Computed values

Crystal; Space group; System; measured; Method; Remark; Computed VBM–CBM gap [eV]
Cs2PSe5; P-1; -; -; DD-RSH-CAM with spin-orbit coupling; -; 3.09
elpasolite cesium sodium indium chloride; -; -; optical gap = 4.9 eV (powder, UV-vis absorption); DFT-HSE06; -; 4.51
IrFeBaNaO6; R3; -; -; r2SCAN+U; -; 0.50
CrTl3BrCl4; I4/mcm; -; -; r2SCAN+U+rVV10; -; 1.20
LiBiSe2; P3m1; -; -; HSEsol; -; 1.77
CrRh; Pmma; -; -; DFT-r2SCAN; -; 0.00
RhSbSe3; Pnma; -; -; DFT-HSE06; -; 0.95
rubidium hexafluorophosphate; Cmc21; -; -; DFT-HSE06; -; 9.88
BeLiAs; P4/nmm; -; -; HSEsol; -; 1.52
YbBrF; P4/nmm; -; -; DFT-HSE06; -; 3.03
KLiSnAs2; I-4m2; -; -; HSEsol; -; 0.64
samaria; R-3c; -; Sm2O3 (cubic, Ia-3): band gap = 5.0 eV; DFT-HSE06; 4f levels left out; 5.46
LaCrO4F; Pnma; -; -; BEEF-vdW; -; 2.75
tin dioxide; P-31m; -; SnO2 (P42/mnm): band gap = 3.5 eV (approximate); r2SCANh; -; 2.51
lithium perchlorate; I-42m; -; -; HSEsol; -; 8.28
dysprosium tantalate; P2/c; -; -; DFT-r2SCAN; 4f levels left out; 4.57
Ba5Po3F4; P4/mmm; -; -; r2SCAN+rVV10; -; 1.58
Tl6SI4; P4/mnc; -; band gap = 2.04 eV (direct); HSE06 with spin-orbit coupling; -; 1.79
TcRuBr6; P-31m; -; -; r2SCAN+rVV10; -; 0.46
CsYMgTe2Se; Cmcm; -; -; DFT-HSE06; -; 2.47
AlF2; Amm2; no spin; -; DFT-r2SCAN; -; 1.43
PtRu8W; Amm2; -; -; DFT-r2SCAN; -; 0.00
Cs2ZrF6; P-3m1; -; -; r2SCAN0; -; 10.61
zinc aluminum selenide; Pm; -; ZnAl2Se4 (I-4): band gap = 3.52 eV (13 K, optical energy gap); DFT-r2SCAN; -; 1.61
SrMn5O6; P31m; -; -; r2SCAN+U; -; 1.28
NaAlS2; R-3m; -; -; evGW0; -; 4.31
cesium metaphosphate; P21/c; -; -; DFT-HSE06; -; 7.12
Ba2SrI6; P-6; -; -; DFT-HSE06; -; 4.01
GaZnSbTe; R3m; -; -; DD-r2SCANH with spin-orbit coupling; -; 1.10
VScH6; P4/mmm; -; -; DFT-PBEsol; -; 0.00
Nb3Sr2Li2O10; I4/mmm; -; -; DFT-r2SCAN; -; 0.00
VMn2F6; Pbcn; -; -; DFT-r2SCAN; -; 1.45